Simulation summary

With LDA, we obtain for PbTe (No. 194) a volume of 40.8 Å^3/atom. Experiment gives PbTe (Fm-3m) a volume of 33.90 Å³/atom (diffraction).

With PBE, we obtain for InGaSnO5 (No. 10) a volume of 13.4 Å^3/atom.

Calculations on alpha-Zr (No. 194) with r2SCAN yield a volume of 23.5 Å^3/atom. When it is measured, the volume is 23.28 Å³/atom (diffraction).

With PBEsol, we obtain for K2Li2AsBr (R3m) a computed direct gap Eg,dir of 0.329 eV.

Calculations on KCdSb (No. 129) (ε_biax = -3% in the (001) plane, all other strains zero) with B3LYP yield a computed band-gap energy of 0.84 eV.

Calculations on AlSbO4 (No. 154) with HSE06@PBE yield a computed direct gap Eg,dir of 4.556 eV.

Calculations on Mg6SiO8 (No. 186) with PBEsol (remark: doubtful) yield a reciprocal of the direction-averaged inverse hole effective mass of 4.382 m0.

Calculations on Sr2ZrPbO6 (No. 123) with LDA yield a volume of 14.3 Å^3/atom.

Calculations on HfTi3O8 (C2/m) (+0.75% uniaxial strain along [001]) with WC (remark: doubtful) yield an electron effective mass of 0.91 m0.

With PBEsol, we obtain for 2H-AlP a GH of 44.05 GPa, a VRH-averaged elastic modulus E of 113.1 GPa, an elastic modulus C11 of 152.0 GPa, an elastic modulus C12 of 61.28 GPa and an elastic modulus C13 of 45.94 GPa.

Calculations on SrAl2HfO6 (No. 123) with SevenNet-l3i5 (machine-learned potential) (remark: without LO-TO splitting) yield a top zone-centre optical mode of 932 1/cm.

Calculations on ScAlO3 (No. 155) with MACE-MPA-0 (machine-learned potential) (remark: without LO-TO splitting) yield a top zone-centre optical mode of 654 1/cm.

With vdW-DF-C09, we obtain for TaCo (No. 187) an electronic density of states near the Fermi level (within about 0.2 eV) of 1.439 states/eV per atom, an average vF of 2.787 10⁵ m/s, a degree of spin polarisation around EF of -16.29 % and a maximum spin magnetic moment on a single atom of 0.640 μ_B.

Calculations on InGa5As6 (No. 156) with MACE-MPA-0+D3(BJ) (machine-learned potential) yield a volume of 23.9 Å^3/atom.

With r2SCAN, we obtain for RuCoSi4 (No. 123) (under 8 GPa) an electronic density of states near the Fermi level (within about 0.2 eV) of 0.335 states/eV per atom.

With SevenNet-0 (machine-learned potential), we obtain for Ba2ZrPbO6 (No. 123) a volume of 15.9 Å^3/atom.